Simulation summary

V2ZrN3 (P-3m1); PET-OMAD-S (machine-learned potential); incompressibility 275 GPa
wurtzite GaN, using the AlN cell parameters; DFT (LDA); incompressibility 301 GPa; vs lab value: unstrained GaN (hexagonal, P63mc): bulk modulus 188 GPa
GaNiAs (F-43m); DFT-PBE; incompressibility 106 GPa
CrTiTaC (P-3m1); PET-OMat-S (machine-learned potential); incompressibility 200 GPa
Sn2PbSrO6 (P4/mmm); DFT-PBEsol; incompressibility 160 GPa
AlYN2 (P4/mmm); DFT-PBEsol; incompressibility 186 GPa
rutile SnO2; DFT-PBE; incompressibility 171 GPa; vs lab value: bulk modulus 211.73 GPa (rutile, 298 K, isothermal, Hill average from single-crystal constants, ultrasonic pulse)
SnTiBa2O6 (P4/mmm); rVV10; incompressibility 151 GPa
W (Im-3m); revTPSS; incompressibility 328 GPa; vs lab value: bulk modulus 300 GPa (single crystal, from elastic constants)
Cu (Fm-3m); DFT (LDA); incompressibility 200 GPa; vs lab value: bulk modulus 137 GPa
Ge2Au2Te5 (P-3m1); rev-vdW-DF2; incompressibility 62 GPa
Sc5AlN6 (P31m); SevenNet-l3i5 (machine-learned potential); incompressibility 142 GPa
NbTa2CN2 (Pm); DFT-PBE; incompressibility 282 GPa
Fe2BSb (P2_1); MACE-MPA-0 (machine-learned potential); incompressibility 108 GPa
MnWF6 (R-3); PET-OMat-S (machine-learned potential); incompressibility 12 GPa
SnCuO2 (P4mm); rVV10; incompressibility 41 GPa